r²SCAN run on CaCdPI (Pmm2, orthorhombic), at 1 GPa (remark: without LO-TO splitting) finished: top optical phonon = 349 cm⁻¹
PBE+D3(BJ) run on Sn4Se5Te3 (Cm) finished: volume = 28.7 Å³ per atom
PET-OMat-S (machine-learned potential) run on rubidium dichromate (C2/c, monoclinic), +1.5% uniaxial strain along [010] finished: volume = 19.7 Å³ per atom [expt.: unstrained Rb2Cr2O7 (C2/c): volume = 17.69 Å³/atom (diffraction)]
PET-OMat-S (machine-learned potential) run on TiSeTe, sheet finished: mean in-plane Young's modulus of the sheet = 38.28 N/m
DFT-LDA run on Na₃LiS₄ (P3̄m1, trigonal), -1.2% biaxial strain in the (0001) plane finished: calculated band gap = 1.10 eV
GGA-PBEsol run on titania (P4₂/nmc, tetragonal) finished: mean electron mass = 0.76 electron masses [expt.: TiO2 (anatase, I41/amd): electron mass = 1 m_e (approximate)]
GGA-PBEsol run on BiNiO3 (R3c), -1% biaxial strain in the (0001) plane finished: energy relative to the unstrained cell = 2.273 meV/atom, mean in-plane stress, positive in tension = -3.049 GPa
AM05 run on infinite-layer SrCuO2 (P4/mmm) finished: volume = 13.1 Å³ per atom
WC run on Au₃Sn (Pm3̄m, cubic) (remark: doubtful) finished: mean Fermi velocity = 8.648 10⁵ m/s
PET-MAD-S 1.6 (machine-learned potential) run on MgBeSe2 (P63mc) (remark: without LO-TO splitting) finished: top optical phonon = 566 cm⁻¹
GGA-PBEsol run on Co2SiGe (Pmc21), +0.8% uniaxial strain along [100] finished: density of states within about 0.2 eV of the Fermi level = 0.699 states/eV per atom
rSCAN run on GaAlBi₂ (P3m1, trigonal) finished: calculated band gap = 0.00 eV
HSE06@PBE run on orthorhombic tridymite (SiO2) (C2221), +2% biaxial strain in the (001) plane, other dimensions held finished: calculated band gap = 7.21 eV [expt.: unstrained SiO2 (phase not stated): band gap = 9.0 eV (indirect)]
DFT-LDA run on NbMoTiVO₈ (Cm, monoclinic) finished: volume = 11.9 Å³ per atom
MS2 run on InGa2PAs2 (Imm2) (remark: doubtful: it includes the strain energy of another functional's geometry) finished: energy of formation = -0.31 eV per atom
DFT-LDA run on In2Ga2Al3P7 (I-4m2), -3% uniaxial strain along [001] finished: mean electron mass = 0.33 electron masses
GGA-PBEsol run on double perovskite Ba₂ScNbO₆, -1.6% biaxial strain in the (001) plane finished: energy relative to the unstrained cell = 8.271 meV/atom, mean in-plane stress, positive in tension = -5.933 GPa
r²SCAN run on CuZn₇C₂ (P4/mmm, tetragonal) (remark: doubtful: it includes the strain energy of another functional's geometry) finished: energy of formation = 0.58 eV per atom
DFT-LDA run on Fe₂CoPd (P4/mmm, tetragonal) (remark: doubtful) finished: mean Fermi velocity = 3.426 10⁵ m/s
PET-OMAD-S (machine-learned potential) run on Sn2SSe, sheet, +2.4% uniaxial strain along a shortest lattice vector, other dimensions held finished: lowest optical phonon at the zone centre (negative if imaginary) = -77.14 cm⁻¹
SevenNet-0 (machine-learned potential) run on LaSr₂NbO₆ (P4/mmm, tetragonal) finished: lowest optical phonon at the zone centre (negative if imaginary) = -279.0 cm⁻¹
GGA-PBEsol run on MgCoF₄ (Cmmm, orthorhombic) finished: volume = 11.2 Å³ per atom
DFT-LDA run on silicon finished: Poisson's ratio (Hill average) = 0.233, Vickers hardness (empirical estimate) = 9.411 GPa, longitudinal speed of sound in a polycrystal = 8.723 km/s, transverse speed of sound in a polycrystal = 5.147 km/s, elastic Debye temperature = 627.4 K [expt.: Poisson's ratio = 0.27 (298 K), Vickers hardness = 11.7 GPa (175 g load), longitudinal speed of sound = 8600 m/s, transverse speed of sound = 5.84 km/s, Debye temperature = 658 K (diamond)]
GGA-PBEsol run on SrMnCoAs₂ (I4̄m2, tetragonal), -1.6% biaxial strain in the (001) plane finished: strain normal to the (001) plane = 3.287 %